Simulation summary

Formula & Space group & System & Method & Result & expt. \\
\hline
Pb$_{6}$Te$_{5}$I$_{2}$ & C2/m & - & r2SCAN+rVV10 & energy of formation -0.5 eV per atom & - \\
scheelite-type KTcO$_{4}$ & - & - & r2SCAN+rVV10 & shear modulus 15 GPa; Young's modulus 38 GPa & - \\
ZrNbC2 & R-3m & - & DFT-PBE & volume 12 Å³ per atom & - \\
Sr2CoMoO6 & #12 & - & PBE+U & volume 13 Å³ per atom & - \\
CsVI$_{3}$ & P6$_{3}$/mmc & - & PBE+U & energy of formation -1.0 eV per atom & - \\
Y$_{2}$CBr & P6$_{3}$/mmc & - & DFT-r2SCAN & volume 21 Å³ per atom & - \\
Sc$_{3}$Co$_{2}$NiC$_{3}$ & Cccm & - & DFT-r2SCAN & largest atomic moment 1.14 μB; magnetisation 0.00 T; size of the spin polarisation at Fermi level 0.0 %; lead of parallel spins over the best other order -32 meV per magnetic atom & - \\
orthorhombic LaScO$_{3}$ & - & - & r2SCAN+U & energy of formation -3.9 eV per atom & - \\
WB$_{3}$P$_{5}$ & P3m1 & - & DFT-r2SCAN & energy of formation -0.4 eV per atom & - \\
Sn$_{2}$(PO$_{4}$)I & Ama2 & - & r2SCAN+rVV10 & shear modulus 17 GPa; Young's modulus 44 GPa & - \\
calcite-type VBO$_{3}$ & - & - & DFT-PBE & largest atomic moment 1.59 μB; magnetisation 0.51 T; size of the spin polarisation at Fermi level 100 %; lead of parallel spins over the best other order 37 meV per magnetic atom & saturation moment per atom = 0.362 μB (single crystal, static magnetisation) \\
ordered Ba$_{0.5}$Sr$_{0.5}$Te & P6$_{3}$/mmc & - & DFT-PBE & volume 41 Å³ per atom & - \\
KLi2NbO4 & I-42m & - & r2SCANh & net moment 0.0 μB per atom & - \\
Pb$_{2}$LuSbO$_{6}$ & R3 & - & DFT-r2SCAN & energy of formation -2.1 eV per atom & - \\
NdAl2Si2 & P-3m1 & - & DFT-PBE & energy of formation -0.4 eV per atom & - \\
Re$_{2}$TcRh$_{2}$ & R3m & - & DFT-r2SCAN & net moment 0.0 μB per atom & - \\
Li2AuBr3 & R-3m & - & r2SCAN+rVV10 & energy of formation -1.1 eV per atom & - \\
SrCoO$_{3}$ & P4/mbm & - & DFT-r2SCAN & calculated band gap 0.0 eV & - \\
MoB & P-6m2 & - & DFT-r2SCAN & energy of formation 0.1 eV per atom & MoB (phase not stated): formation enthalpy = -21 kcal/mol (298 K) \\
NaMnGeF7 & Pnn2 & - & DFT-r2SCAN & density 3.71 g/cm³; energy above competing phases 46 meV/atom; cohesive energy 4.25 eV/atom & - \\
TiN & - & - & derived from r2SCAN and from the RPA on formation and cohesion (on PBE's orbitals) & correction by the RPA to the formation energy 0.21 eV per atom & - \\
Cs$_{2}$AgUCl$_{6}$ & Fm$\bar{3}$m & - & r2SCAN+rVV10 & density 4.31 g/cm³; energy above competing phases 113 meV/atom; cohesive energy 3.89 eV/atom & - \\
HS$_{2}$O$_{3}$Cl$_{3}$ & P1 & NM calculation & r2SCAN+D4 & volume 20 Å³ per atom & - \\
Sr$_{2}$FeGeO$_{5}$ & Cc & - & r2SCAN+U & density 4.93 g/cm³; energy above competing phases 112 meV/atom & - \\
(NH$_{4}$)$_{2}$ReCl$_{6}$ & Fm$\bar{3}$m & - & r2SCAN+rVV10 & density 3.09 g/cm³; energy above competing phases -52 meV/atom; cohesive energy 3.41 eV/atom & - \\
TeI$_{2}$ & P$\bar{3}$m1 & - & r2SCAN+rVV10 & volume 44 Å³ per atom & - \\
CsZnBrCl$_{3}$ & P1 & - & DFT-r2SCAN & density 2.98 g/cm³; cohesive energy 2.68 eV/atom & - \\
K2NiF4-type Ba$_{2}$PbO$_{4}$ & - & - & r2SCANh & calculated band gap 2.5 eV & band gap = 1.45 eV (powder, diffuse reflectance) \\
Hg$_{4}$MnSe$_{5}$ & R3m & - & r2SCAN+rVV10 & energy of formation -0.4 eV per atom & - \\
ordered Rb$_{0.5}$Na$_{0.5}$Sn & P2$_{1}$/c & - & DFT-r2SCAN & volume 41 Å³ per atom & - \\
MgIn$_{2}$S$_{4}$ & Imma & - & DFT-r2SCAN & volume 22 Å³ per atom & MgIn2S4 (Fd-3m): volume = 21.80 Å³/atom (diffraction) \\
Re$_{3}$OsN & P6$_{3}$mc & - & DFT-r2SCAN & energy of formation -0.1 eV per atom & - \\